First-principles data

formula & symmetry & case & theory & remark & result & measured \\
\hline
MoVP2I2 & P-6m2 & at 1.5 GPa & LDA & - & computed band gap E$_g$ 0.00 eV & - \\
MnFePt & P3m1 & - & LDA & - & electronic density of states near the Fermi level (within about 0.2 eV) 1.314 states/eV per atom; Fermi-surface average of v$_F$ 3.218 10⁵ m/s & - \\
gallium selenide & - & 2D form, uniaxial strain ε$_{yy}$ = +3%, y in-plane and ⊥ shortest lattice vector & GGA-PBE & without LO-TO splitting & ω$_{max}$(Γ) 289 cm^-1 & - \\
cobalt aluminide & P6$_3$/mmc & FM & GGA-PBEsol & - & cell length a 2.683 Å; c-axis length 7.689 Å; ρ$_{calc}$ 5.952 g/cm3; avg. NN distance r$_{NN}$ 2.469 Å & CoAl (B2, Pm-3m): density 6.14 g/cm³ (from lattice parameters) \\
AlB$_2$N$_3$ & Cmcm & - & SevenNet-0 (machine-learned potential) & doubtful: it includes the strain energy of another functional's geometry & formation energy per atom -0.97 eV atom⁻¹ & - \\
W$_2$TaReS$_8$ & P-6m2 & - & PBE+D3(BJ) & - & V/N 17.7 A^3/atom & - \\
Ti$_5$Nb$_2$N$_7$ & C2/m & - & GGA-PBE & - & formation energy per atom -1.51 eV atom⁻¹ & - \\
Na3VAs2Cl2 & Fmm2 & at 0.5 GPa & GGA-PBE & - & directionally averaged hole effective mass (harmonic mean) 0.417 m₀ & - \\
Sr$_2$TiSnO$_6$ & P4/m & -0.75% (110) biaxial strain & rev-vdW-DF2 & - & computed E$_g$ (direct) 2.946 eV & - \\
half-Heusler ZrCoBi & - & +4.5% equibiaxial strain in (110), other strain components zero & LDA & - & computed band gap E$_g$ 0.79 eV & - \\
YSc$_2$AlN$_4$ & I4/mmm & - & GGA-PBEsol & - & V/N 11.4 A^3/atom & - \\
layered perovskite Sr$_2$MoO$_4$ & I4/mmm & +2.4% uniaxial deformation along [110] & GGA-PBEsol & - & computed band gap E$_g$ 0.00 eV & unstrained Sr2MoO4 (I4/mmm): band gap 0 eV (a metal, no gap) \\
Mg$_4$ZnO$_5$ & I4/mmm & - & MACE-MPA-0 (machine-learned potential) & - & min. optical phonon freq. at Γ (imag. as negative) 125.4 cm^-1 & - \\
MoSTe & P-3m1 & +1.5% (0001) biaxial strain & PET-OMAD-S+D3(BJ) (machine-learned potential) & - & strain energy 5.589 meV atom⁻¹; avg. in-plane stress (+ = tension) 2.990 GPa & - \\
GaAlO3 & R32 & on the lattice of InAlO3 & MACE-MPA-0 (machine-learned potential) & - & bulk modulus B 106 GPa & - \\
LuTiAl$_2$O$_6$ & P4/mmm & - & GGA-PBE & - & magnetization M 0.10 Bohr magnetons per atom & - \\
W$_2$Mo$_2$BP & P2$_1$ & +0.5% uniaxial deformation along [100] & GGA-PBEsol & - & computed band gap E$_g$ 0.00 eV & - \\
molybdenum trioxide & Cmcm & shear strain of +3.6% between the [100] and [001] directions & rev-vdW-DF2 & - & avg. NN distance r$_{NN}$ 1.802 Å; minimum first-shell coordination distance d$_{min}$ of Mo 1.679 Å; largest Mo–ligand distance in the first coordination shell 1.679 Å & - \\
Ca3AsI3 & Pm-3m & - & GW (G0W0@PBE) & - & computed band gap E$_g$ 2.45 eV & - \\
Nb$_3$Ga$_2$ & P4/mbm & - & rSCAN & doubtful: it includes the strain energy of another functional's geometry & formation energy per atom -0.45 eV atom⁻¹ & - \\
Sn$_3$Ge$_2$SiN$_8$ & C2/m & -1% uniaxial deformation along [001] & PET-OMat-S (machine-learned potential) & - & strain energy 1.254 meV atom⁻¹; uniaxial stress (+ tensile, − compressive) -3.451 GPa & - \\
NaBaZrBiO6 & P4/nmm & -1% uniaxial strain along [110] & GGA-PBE & - & computed band gap E$_g$ 1.29 eV & - \\
Ga$_4$AlAs$_5$ & Cm & +2% axial strain along [010] at fixed cross-section & GGA-PBE & - & strain energy 3.568 meV atom⁻¹; uniaxial stress (+ tensile, − compressive) 2.353 GPa & - \\
Sr5NiCr4O14 & C2/m & - & PBE+U & - & V/N 13.5 A^3/atom & - \\